| crystal | space group | case | functional | remark | volume [Å³/atom] | measured |
|---|---|---|---|---|---|---|
| C11H6ClO3P | P-1 | 4.5 GPa | r²SCAN+D3(BJ) | - | 9.2 | C11H6ClO3P (P-1) at ambient pressure: volume 11.48 Å³/atom (143 K, diffraction) |
| La2GaNiO6 | R-3 | - | r²SCAN | - | 11.6 | - |
| RhNiPd4 | Amm2 | - | r²SCAN | - | 14.4 | - |
| Pd5SnTe2 | I4/mmm | -2% biaxial strain in the (001) plane | r²SCAN+D3(BJ) | - | 19.2 | - |
| Cd4ZnHgSe5Te | Cm | under uniaxial strain of +3% in the [001] direction | PET-OMat-S (machine-learned potential) | - | 30.2 | - |
| Ti4CN3 | Cmmm | +0.8% uniaxial strain along [010] | PET-OMAD-S (machine-learned potential) | - | 9.5 | - |
| ZnO2 | Pa-3 | - | PET-OMat-S+D3(BJ) (machine-learned potential) | - | 9.9 | - |
| InTe2 | P-3m1 | (10-10) plane strained biaxially by -1% | MACE-MPA-0 (machine-learned potential) | doubtful: this method may have relaxed the cell to another structure than the given one | 31.5 | - |
| In2Ga2P3Sb | Cm | (010) plane strained biaxially by +3% | r²SCAN | - | 26.1 | - |
| Ta3Nb4Co6 | R-3m | (0001) plane strained biaxially by -1.5% | r²SCAN | - | 13.8 | - |
| C2H8MgN2O4Te2 | P21/c | 8 GPa | rVV10 | - | 10.8 | - |
| Ta2WMoSe8 | P-6m2 | under uniaxial strain of +1.6% in the [11-20] direction | rev-vdW-DF2 | - | 21.5 | - |
| Sc8Si2N2Se3S | C2/m | - | PET-OMAD-S (machine-learned potential) | - | 17.2 | - |
| Sr2CdGeN | P21/m | (001) plane strained biaxially by -3% | PET-MAD-S 1.6 (machine-learned potential) | - | 24.2 | - |
| PdPt2Al4 | C2/m | - | PBEsol | - | 15.4 | - |
| BeHg2SSe2 | Imm2 | - | r²SCAN | - | 23.8 | - |